Within revTPSS, CsRbMnCl4Br2 (I-4m2) is found to have a largest local magnetic moment (spin contribution) of 2.942 Bohr magnetons.
Within r2SCAN+D3(BJ), Sn2PSe2 (R-3m) (-0.8% [11-20] uniaxial strain) is found to have a lattice parameter a of 3.865 angstrom, a c-axis lattice parameter of 28.18 angstrom, a D_calc of 5.853 g/cc, an average nearest-neighbor distance ⟨dNN⟩ of 2.716 angstrom, a d_min(Sn–first shell) of 2.707 angstrom and a maximum first-shell Sn–neighbour separation r_max of 2.761 angstrom.
Co5In2Ni (R3m) (-2% (10-10) biaxial strain) was studied in DFT-HSE06, where its net magnetization equals 1.3 μB per atom.
PtNi7 (P-6m2) was studied in PET-OMat-S (machine-learned potential), where its minimum optical phonon frequency ω_min at the Γ point (imaginary modes negative) equals 106.2 1/cm.
Fe4MnPdPt4Ni2 (P4mm) was studied in DFT-PBEsol, where its density of states within about 0.4 eV of the Fermi energy equals 0.962 states/eV per atom, its spin polarization P close to the Fermi level equals -27.47 % and its largest local magnetic moment (spin contribution) equals 3.368 Bohr magnetons.
KInF3 (R-3) was studied in DFT-r2SCAN (remark: doubtful), where its directional harmonic mean hole mass ⟨1/mh*⟩⁻¹ equals 2.160 m₀.
Within DFT-HSE06, MgPbSnTe3 (P3m1) is found to have a volume per atom of 31 A^3/atom.
Within MACE-MPA-0 (machine-learned potential), Sc4O (Cmce) is found to have a Voigt–Reuss–Hill shear modulus of 43.44 GPa, a Young's modulus (Voigt–Reuss–Hill average) of 111.0 GPa, a ν_VRH of 0.277, a polycrystalline longitudinal elastic wave velocity vl of 6.481 km/s, a transverse sound velocity vt of the polycrystalline aggregate of 3.599 km/s and a θD from elastic constants of 444.2 K.
Within DFT-PBEsol, MoCoGaC (P-3m1) is found to have a C33 of 328.6 GPa, a C44 of 105.4 GPa, a ν_VRH of 0.295, a polycrystalline longitudinal elastic wave velocity vl of 6.276 km/s, a transverse sound velocity vt of the polycrystalline aggregate of 3.386 km/s and a θD from elastic constants of 497.6 K.
Within DFT-r2SCAN, Mg6GeO8 (Fm-3m) (+1.6% (001) biaxial strain) is found to have an E_strained − E_unstrained of 4.260 meV atom⁻¹ and a mean biaxial stress (tension positive) of 4.536 GPa.
Within GAM, AgBC4N4 (P-43m) is found to have an optical absorption threshold at 10 per micron of 4.717 eV, a reflectance at 589 nm of 6.269 %, an index of refraction n for 589 nm light of 1.668, an imaginary part of the refractive index at 589 nm of 0.000, an index of refraction n for 193 nm light of 2.007 and an imaginary part of the refractive index at 193 nm of 0.014.
Within DFT-PBEsol, sodium niobate (P4mm) is found to have a volume per atom of 12 A^3/atom. Measurements on NaNbO3 (Pbcm) find a volume of 11.88 Å³/atom (diffraction).
Fe5Al3 (Cmmm) (+0.75% [001] uniaxial strain) was studied in PET-OMat-S (machine-learned potential), where its volume per atom equals 12 A^3/atom.
Within DD-PBE0, sodium hydrogen selenide (P2_1/m) is found to have a calculated bandgap energy of 4.4 eV.
Within GAM, FeBiO (R-3m) is found to have a density of states within about 0.2 eV of the Fermi energy of 0.609 states/eV per atom and a largest local magnetic moment (spin contribution) of 3.633 Bohr magnetons.
3R-NbS2 (R3m) was studied in GFN1-xTB (tight binding) (remark: doubtful: it relaxed to a cell whose proportions differ from the given one's by over 8%), where its C44 equals -18.64 GPa.
Within DFT-r2SCAN, Hf2Ti2Cd2AlGa (Pmm2) (same cell size and shape as Hf2Ti2In2AlGa) is found to have a density of states within about 0.4 eV of the Fermi energy of 0.842 states/eV per atom.
Cs3Fe2NiF9 (C2) was studied in DFT-r2SCAN, where its largest local magnetic moment (spin contribution) equals 3.680 Bohr magnetons.
Within r2SCAN+rVV10, CaFeNiSi2 (C2) is found to have a volume per atom of 15 A^3/atom.
Within MACE-MPA-0 (machine-learned potential), Cu7Pb (I4/mmm) is found to have a minimum optical phonon frequency ω_min at the Γ point (imaginary modes negative) of 37.27 1/cm.
Within DFT-HSE06, CrPt2Al (P4/mmm) (same cell size and shape as CrPt2Ga) is found to have a net magnetization of 0.0 μB per atom.
Within DFT-HSE06, zinc germanium arsenide (R3m) (remark: doubtful: it includes the strain energy of another functional's geometry) is found to have a ΔHf of -0.2 eV/atom. In the lab, ZnGeAs2 (I-42d) shows a formation enthalpy of -73.2 kJ/mol.
A 2D sheet of ScGeBiTe4 was studied in DFT (LDA) (remark: doubtful), where its ionization potential equals 5.9 eV.
Within DFT (LDA), Ir3WO8 (Immm) is found to have a calculated bandgap energy of 0.0 eV.
MgHg4Zn2Te7 (Imm2) was studied in MACE-MPA-0 (machine-learned potential), where its bulk modulus equals 37 GPa.
alpha-NbO2 (I41/a) (at 1.5 GPa) was studied in DFT-HSE06 (remark: without LO-TO splitting), where its top zone-centre optical mode equals 842 1/cm.
CuSn3O4 (I4mm) was studied in r2SCAN+D3(BJ) (remark: not the ground state), where its ΔHf equals -1.2 eV/atom.
sodium hexafluoroplatinate (P-3m1) was studied in HSE06@PBE, where its calculated minimum direct energy gap equals 4.606 eV.
Within SevenNet-0 (machine-learned potential), CaCrF5 (Immm) is found to have a Voigt–Reuss–Hill shear modulus of 32.46 GPa, a Young's modulus (Voigt–Reuss–Hill average) of 85.29 GPa, a ν_VRH of 0.314, a polycrystalline longitudinal elastic wave velocity vl of 6.415 km/s, a transverse sound velocity vt of the polycrystalline aggregate of 3.341 km/s and a θD from elastic constants of 448.7 K.
Hf3PtS2Se6 (P2/m) was studied in HSE06+D3, where its volume per atom equals 24 A^3/atom.
NbMo2SiC4 (P3m1) (10% unlike-species pairs, P3m1 ordering) was studied in PET-OMat-S (machine-learned potential), where its ΔHf equals 0.3 eV/atom.
Al5P3As2 (C2) (same cell size and shape as Ga5P3As2) was studied in DFT-PBEsol (remark: doubtful), where its electron effective mass m* equals 0.31 m₀.